CuScS2O8 (C2/m, No. 12) by r2SCAN (remark: doubtful: two programs disagree under PBEsol) → lattice constant c 7.541 angstrom
HgCl2 (R-3m) by rev-vdW-DF2 (remark: doubtful) → lattice constant c 17.35 angstrom
PbB2SnO6 (R-3, No. 148) by r2SCAN (remark: doubtful: two programs disagree under PBEsol) → lattice constant c 16.90 angstrom, average nearest-neighbor distance at the 6-coordinate Sn site 2.057 angstrom
CoFeHf2 (P4/mmm, No. 123) by PBEsol (remark: doubtful) → lattice constant c 6.184 angstrom
n = 2 Ruddlesden–Popper Ti2Sr3O7, +1.5% biaxial strain in the (100) plane by HSE06 → lattice constant c 20.62 angstrom, density 4.962 g/cm^3, average nearest-neighbour interatomic distance 2.123 angstrom, minimum distance from Sr to its nearest neighbors 2.556 angstrom, longest Sr bond length in the first coordination shell 2.798 angstrom, lattice strain Δd/d_0 of the (100) planes -0.844 % [observed: unstrained Ti2Sr3O7 (Ruddlesden-Popper, I4/mmm): a = 3.9, c = 20.4 Å]
Pt5S2Se4Te4 (P3m1, No. 156) by r²SCAN+D3(BJ) (remark: doubtful) → lattice constant c 25.66 angstrom
C11b Cr2Al (I4/mmm), -2% uniaxial strain along [100] by r2SCAN → lattice constant c 8.691 angstrom, density 5.926 g/cm^3, average nearest-neighbour interatomic distance 2.433 angstrom, minimum distance from Cr to its nearest neighbors 2.344 angstrom, longest Cr bond length in the first coordination shell 2.344 angstrom, average transverse strain 0.541 % [observed: unstrained Cr2Al (I4/mmm): density = 5.633 g/cm³ (X-ray); unstrained Cr2Al (tetragonal MoSi2 type, I4/mmm): a = 3, c = 8.65 Å (298 K, powder neutron diffraction)]
C4H20B4Cl2N2O6 (P-1), at 2 GPa by HSE06+D3 (remark: doubtful: a label or description may not fit the structure that was computed) → lattice constant c 8.844 angstrom
IrLa2O5 (I4/m, No. 87), +0.8% biaxial strain in the (100) plane by r2SCAN → lattice constant c 5.745 angstrom, density 7.647 g/cm^3, average nearest-neighbour interatomic distance 2.106 angstrom, minimum distance from Ir to its nearest neighbors 1.929 angstrom, longest Ir bond length in the first coordination shell 1.936 angstrom, lattice strain Δd/d_0 of the (100) planes -0.601 %
PtRh2Sc3 (P4/mmm, No. 123) by r2SCAN (remark: doubtful: the k-mesh, or the interpolation on it, may be too coarse) → lattice constant c 9.757 angstrom, density 8.748 g/cm^3, minimum distance from Rh to its nearest neighbors 2.794 angstrom, longest Rh bond length in the first coordination shell 2.798 angstrom
FeCu12In3 (P4/mmm), +4.5% uniaxial strain along [100] by PBEsol → lattice constant c 13.71 angstrom, density 9.166 g/cm^3, average nearest-neighbour interatomic distance 2.562 angstrom, minimum distance from Fe to its nearest neighbors 2.447 angstrom, longest Fe bond length in the first coordination shell 2.773 angstrom, average transverse strain -1.721 %
CuCaAsF (P4/nmm, No. 129), -1% uniaxial strain along [100] by r2SCAN → lattice constant c 9.120 angstrom, density 5.036 g/cm^3, average nearest-neighbour interatomic distance 2.378 angstrom, minimum distance from Ca to its nearest neighbors 2.309 angstrom, longest Ca bond length in the first coordination shell 2.322 angstrom, average transverse strain 0.357 %